First-principles data

Se (space group R-3)
functional: r2SCAN+D3(BJ)
bulk modulus B$_{0}$: 14 GPa
measured: Se (hexagonal, P3121): bulk modulus 9.1 GPa (298 K)

FeCoPdNi (space group Pmmm)
functional: EAM (force field)
bulk modulus B$_{0}$: 155 GPa

cubic TiC
functional: GGA-PBEsol
bulk modulus B$_{0}$: 270 GPa
measured: bulk modulus 242 GPa (rock-salt)

B2 ScCu
functional: GGA-PBEsol
bulk modulus B$_{0}$: 97 GPa

HfGeO$_{4}$ (space group P-42$_{1}$m)
functional: GGA-PBEsol
bulk modulus B$_{0}$: 223 GPa
measured: HfGeO4 (I41/a): bulk modulus 242 GPa (high-pressure angle-dispersive powder X-ray diffraction)

Ca$_{3}$PF$_{3}$ (space group Pm-3m)
functional: PET-MAD-S 1.6 (machine-learned potential)
bulk modulus B$_{0}$: 47 GPa

Mn2FePtZn4 (space group Pmmm)
functional: PET-OMat-S (machine-learned potential)
bulk modulus B$_{0}$: 118 GPa

ordered Sn$_{0.25}$Si$_{0.75}$ (space group P3m1), in the GeSi$_{3}$ lattice
functional: r²SCAN
bulk modulus B$_{0}$: 126 GPa